DFT results

Ti6GaN (space group R-3) by PBEsol -> bulk resistivity at room temperature 97 micro-ohm cm
HfTiCu (space group I4mm) by PBEsol -> bulk resistivity at room temperature 29 micro-ohm cm
cubic PtAg3 (space group Pm-3m, #221) by PBEsol -> bulk resistivity at room temperature 3 micro-ohm cm
hexagonal PtAl6Si2 (space group P-62m, #189) by PBEsol -> bulk resistivity at room temperature 20 micro-ohm cm
orthorhombic Hf2O (space group Pnnm, #58) by r2SCAN -> bulk resistivity at room temperature 26 micro-ohm cm
TaW2MoP4 (space group Amm2) by PBEsol -> bulk resistivity at room temperature 21 micro-ohm cm
SrAu2ZnSn (space group I-4m2) by PBEsol -> bulk resistivity at room temperature 27 micro-ohm cm
orthorhombic HfZrCN (space group Pmm2, #25) by r2SCAN -> bulk resistivity at room temperature 41 micro-ohm cm
orthorhombic NbRuIrMo (space group Pmmm, #47), constrained to the NbRuIrCo lattice by PBEsol -> bulk resistivity at room temperature 10 micro-ohm cm
hexagonal HfNi6Sn (space group P-6m2, #187) by r2SCAN -> bulk resistivity at room temperature 27 micro-ohm cm
Sc3Cu3SiGe2 (space group P-62m) by r2SCAN (remark: doubtful) -> bulk resistivity at room temperature 40 micro-ohm cm
orthorhombic AgZrZn2 (space group Amm2, #38) by PBEsol -> bulk resistivity at room temperature 34 micro-ohm cm
MoP2 (space group Cmc21), +4.5% shear strain between [001] and [010] by r2SCAN (remark: doubtful) -> bulk resistivity at room temperature 39 micro-ohm cm [lab value: unstrained MoP2 (orthorhombic Cmc21): resistivity = 25.78 μΩ cm (single crystal, 300 K, four-probe resistivity)]
tetragonal NbCd2Ag (space group P4/mmm, #123) by r2SCAN -> bulk resistivity at room temperature 18 micro-ohm cm
tetragonal VNb2Mo5 (space group I4/mmm, #139) by PBEsol -> bulk resistivity at room temperature 5 micro-ohm cm
tetragonal Rh3Sn (space group I4/mmm, #139) by r2SCAN -> bulk resistivity at room temperature 54 micro-ohm cm
rhombohedral YZrN2 (space group R-3m, #166) by PBEsol -> bulk resistivity at room temperature 12 micro-ohm cm
orthorhombic WNi (space group Cmcm, #63) by PBEsol -> bulk resistivity at room temperature 15 micro-ohm cm
hexagonal Zr3CoNi2Si3 (space group P-62m, #189) by PBEsol -> bulk resistivity at room temperature 120 micro-ohm cm
cubic Au7Rh (space group Fm-3m, #225), constrained to the Ir7Rh lattice by r2SCAN -> bulk resistivity at room temperature 4 micro-ohm cm
rock-salt NbC (space group Fm-3m, #225), under biaxial strain of +1% in the (110) plane by r2SCAN (remark: doubtful) -> bulk resistivity at room temperature 27 micro-ohm cm [lab value: unstrained NbC (cubic, Fm-3m): resistivity = 51 μΩ cm]
WNbMo6 (space group Amm2) by PBEsol -> bulk resistivity at room temperature 5 micro-ohm cm
CoAuSn4 (space group P4/mmm) by r2SCAN -> bulk resistivity at room temperature 19 micro-ohm cm
tetragonal TiWZn4 (space group P4/mmm, #123) by PBEsol (remark: doubtful) -> bulk resistivity at room temperature 17 micro-ohm cm
monoclinic PtAl (space group C2/m, #12) by PBEsol -> bulk resistivity at room temperature 11 micro-ohm cm [lab value: PtAl (cubic chiral B20 (FeSi type), P213): resistivity = 51 μΩ cm (single crystal, 300 K, electrical transport)]
Ta3Mo5 (space group P-4m2) by PBEsol -> bulk resistivity at room temperature 6 micro-ohm cm
rhombohedral WRu (space group R3, #146) by PBEsol (remark: doubtful) -> bulk resistivity at room temperature 294 micro-ohm cm
cubic MgZrPdGa (space group F-43m, #216) by r2SCAN (remark: doubtful: two programs disagree under PBEsol) -> bulk resistivity at room temperature 37 micro-ohm cm
TiAl3-type TaNi3 by r2SCAN -> bulk resistivity at room temperature 10 micro-ohm cm
tetragonal LaRuCuB2 (space group I-4m2, #119) by r2SCAN -> bulk resistivity at room temperature 27 micro-ohm cm
tetragonal CaLuRh2 (space group P4/mmm, #123) by r2SCAN -> bulk resistivity at room temperature 3 micro-ohm cm
tetragonal TiMoRh3Co3 (space group P-4m2, #115) by PBEsol -> bulk resistivity at room temperature 13 micro-ohm cm